## MoP (P-6m2), Zn substituting for Mo, 1 in 27
DFT (PBEsol) results
density of states N(E) averaged over approximately EF ± 0.4 eV: 0.396 states/eV per atom

## monoclinic Sb₂AsS₂ (C2/m, no. 12)
r²SCAN+D3(BJ) results
density of states N(E) averaged over approximately EF ± 0.4 eV: 0.016 states/eV per atom

## Y2Sb (I4/mmm)
DFT (r2SCAN) results
density of states N(E) averaged over approximately EF ± 0.4 eV: 1.003 states/eV per atom

## rhombohedral Zr₂S₃ (R-3, no. 148)
AM05 results
density of states N(E) averaged over approximately EF ± 0.4 eV: 0.456 states/eV per atom

## rhombohedral Sc₂Rh₄ZnSn (R-3m, no. 166)
DFT-LDA results
density of states N(E) averaged over approximately EF ± 0.4 eV: 0.339 states/eV per atom

## CV2 (P-3m1), Sn substituting for V, 8.33% Sn
hybrid DFT (HSE06) results
remark: doubtful: the average over energy may be far from the value at the Fermi level itself, and can even change the other way
density of states N(E) averaged over approximately EF ± 0.4 eV: 0.339 states/eV per atom

## Ta3Nb8 (C2/m)
DFT (PBEsol) results
density of states N(E) averaged over approximately EF ± 0.4 eV: 1.375 states/eV per atom
VRH shear modulus G: 41.99 GPa
Young's modulus (Voigt–Reuss–Hill average): 117.3 GPa
ν (Hill average): 0.397
longitudinal sound velocity vl (polycrystalline): 4.705 km s⁻¹
S-wave velocity of the polycrystalline material: 1.948 km s⁻¹

## 1T-tantalum(IV) sulfide (P-3m1, no. 164), vanadium at the Ta position, 1 in 9
DFT (r2SCAN) results
density of states N(E) averaged over approximately EF ± 0.4 eV: 0.380 states/eV per atom
spin polarization P close to the Fermi level: -0.42 %
net spin magnetisation per cell: 2.148 μB
maximum local spin moment: 1.877 μB

## monoclinic Ta₂NbMoCo₁₂ (C2, no. 5), neutral Co vacancy (site 3 of 6), 32-atom cell
hybrid DFT (HSE06) results
density of states N(E) averaged over approximately EF ± 0.4 eV: 0.473 states/eV per atom

## tetragonal SrMgAlSn₂ (I-4m2, no. 119), Bi at the Sn position, 1 in 10
DFT (r2SCAN) results
density of states N(E) averaged over approximately EF ± 0.4 eV: 0.315 states/eV per atom

## hexagonal Mg₃Y₃Au₂Al (P-62m, no. 189), neutral Mg vacancy, 27-atom cell
DFT (r2SCAN) results
density of states N(E) averaged over approximately EF ± 0.4 eV: 0.596 states/eV per atom

## tetragonal V₂Pt₃ (I4/mmm, no. 139), neutral interstitial C, 25-atom cell
r²SCAN+SOC results
density of states N(E) averaged over approximately EF ± 0.4 eV: 0.745 states/eV per atom

## monoclinic Y₇Ga₃N₂ (P2/m, no. 10), Sn at the Ga position (16-fold site), 1 in 6
r²SCAN+D3(BJ)-ATM+SOC results
density of states N(E) averaged over approximately EF ± 0.4 eV: 0.382 states/eV per atom

## rhombohedral Hf₄MoC₅ (R-3m, no. 166), neutral C interstitial, 30-atom cell
vdW-DF results
density of states N(E) averaged over approximately EF ± 0.4 eV: 0.225 states/eV per atom

## tetragonal Ba₂Pd₄SnSb₃ (P-4m2, no. 115), neutral Sb vacancy (4-fold site), 30-atom cell
N12 results
density of states N(E) averaged over approximately EF ± 0.4 eV: 0.580 states/eV per atom

## orthorhombic Sr₄GaSi₃ (Pmm2, no. 25), Ge at the Si position (site 1 of 3), 1 in 12
AM05 results
density of states N(E) averaged over approximately EF ± 0.4 eV: 0.417 states/eV per atom

## tetragonal Ba₂Pd₃AgSb₄ (P-4m2, no. 115), neutral interstitial H, 30-atom cell
hybrid DFT (HSE06) results
density of states N(E) averaged over approximately EF ± 0.4 eV: 0.348 states/eV per atom

## SrRuO3 (R-3c), neutral Ru vacancy, 30-atom cell
BEEF-vdW results
density of states N(E) averaged over approximately EF ± 0.4 eV: 0.818 states/eV per atom
net spin magnetisation per cell: 0.000 μB
maximum local spin moment: 0.001 μB

## trigonal Ca₃Cu₂Mn₂Sb₄ (P-3m1, no. 164)
BLYP results
density of states N(E) averaged over approximately EF ± 0.4 eV: 0.351 states/eV per atom
maximum local spin moment: 3.944 μB

## tetragonal Mg₂LaPt₂ (P4/mmm, no. 123), neutral Pt-on-La antisite, 30-atom cell
DFT (PBEsol) results
density of states N(E) averaged over approximately EF ± 0.4 eV: 0.463 states/eV per atom

## orthorhombic Al₄NPAs₂ (Pmm2, no. 25), O at the N position, 1 in 4
DFT (r2SCAN) results
density of states N(E) averaged over approximately EF ± 0.4 eV: 0.081 states/eV per atom

## V3C (Cmcm), S substituting for C, 1 in 6
hybrid DFT (HSE06) results
density of states N(E) averaged over approximately EF ± 0.4 eV: 0.322 states/eV per atom

## GaAl3N2Sb2 (Cmm2)
hybrid DFT (HSE06) results
density of states N(E) averaged over approximately EF ± 0.4 eV: 0.162 states/eV per atom

## Fe3Ge (Pm-3m)
LDA (VWN) results
density of states N(E) averaged over approximately EF ± 0.4 eV: 1.069 states/eV per atom
spin polarization P close to the Fermi level: -55.34 %
maximum local spin moment: 2.153 μB
observed: ordered moment 2.2 μB (for Fe, by magnetisation measurements)